Task: estimate the RS-DDH result for O₃ScY [P2₁/m] (on the lattice of LaScO3).
Answer: calculated E_g^dir 5.802 eV

Task: estimate the HISS result for Al₃AsGa₂P₄ [Imm2] (+2.4% biaxial strain in the (010) plane, other dimensions held).
Answer: calculated E_g^dir 2.523 eV

Task: estimate the r²SCAN+D3(BJ)-ATM result for MgO₅Zn₄ [I-4].
Answer: calculated E_g^dir 1.695 eV
Experiment gives Zn0.8Mg0.2O (alloy, Fm-3m) a smallest direct gap of 4.73 eV (film, abstract says band gap).

Q: What does HSE give for Ca₂O₆WZn [I4/m]?
A: The calculated E_g^dir is 4.719 eV.

Task: estimate the HSE result for BrIN₂Sr₄ [R-3m].
Answer: calculated E_g^dir 2.953 eV

Q: What does HSE give for Cl₆Rb₂Zr [P-3m1]?
A: The calculated E_g^dir is 4.902 eV.

Task: estimate the HSE06+D3(BJ) result for Cl₄HgTi₂ [C2/m].
Answer: calculated E_g^dir 0.923 eV

Task: estimate the DD-r²SCANH result for AlCdLiS₃ [Cm].
Answer: calculated E_g^dir 4.316 eV

Q: What does HSE give for cubic FeS₂?
A: The calculated E_g^dir is 2.303 eV.

Task: estimate the DD-RSH-CAM result for ClCs₂I₃Sr [Immm] (on the lattice of Cs2CaI3Cl).
Answer: calculated E_g^dir 6.672 eV

Q: What does optB86b-vdW give for BeZnSn2Sb3P [P1] (remark: doubtful: the gap is so narrow that the bands may be crossed or inverted)?
A: The calculated E_g^dir is 0.255 eV.

Task: estimate the HSE result for rock-salt BaO [Fm-3m] (at 2 GPa).
Answer: calculated E_g^dir 3.265 eV
In experiments on BaO (NaCl type, Fm-3m) at ambient pressure, the smallest direct gap is 3.98 eV (single crystal, 2 K, direct gap at X point).

Task: estimate the GGA-PBEsol result for Rb2HfBr4I2 [C2/m].
Answer: calculated E_g^dir 2.735 eV

Q: What does evGW0@r²SCAN give for Ga₂MgN₄Si [I-42m] (at 6 GPa)?
A: The calculated E_g^dir is 5.264 eV.

Q: What does PBE0 give for K2Zn2AsSb [P-6m2]?
A: The calculated E_g^dir is 1.056 eV.

Task: estimate the r²SCAN+D3(BJ) result for RbLi2BiBr3Cl3 [P1].
Answer: calculated E_g^dir 4.076 eV

Q: What does HSE give for CaN₄Si₂Zn [I-4]?
A: The calculated E_g^dir is 4.412 eV.

Task: estimate the HSE result for Al₂BP₃ [Imm2].
Answer: calculated E_g^dir 1.901 eV

Task: estimate the HSE result for In4Al3P4Sb3 [R3m].
Answer: calculated E_g^dir 0.271 eV

Task: estimate the GGA-PBEsol result for As₅BGa₄ [I-4m2] (-1% uniaxial strain along [100]).
Answer: calculated E_g^dir 0.394 eV

Q: What does HSE give for Al₃As₂P [I-4m2] (-2% biaxial strain in the (001) plane)?
A: The calculated E_g^dir is 2.597 eV.

Q: What does LMBJ give for CdSe₅Zn₄ [R3m] (-0.75% biaxial strain in the (0001) plane)?
A: The calculated E_g^dir is 2.260 eV.
Measurements on Cd0.2Zn0.8Se (alloy, zincblende, F-43m) find a band gap of 2.37 eV (film, 300 K, spectroscopic ellipsometry).

Task: estimate the B3LYP result for Al₃GaLa₄O₁₂ [P-1].
Answer: calculated E_g^dir 6.049 eV

Q: What does HSE give for Al₂AuCuSe₄ [I-4] (+2.25% shear strain between [100] and [001])?
A: The calculated E_g^dir is 1.755 eV, the strain energy is 1.109 meV/atom and the τ is 0.690 GPa.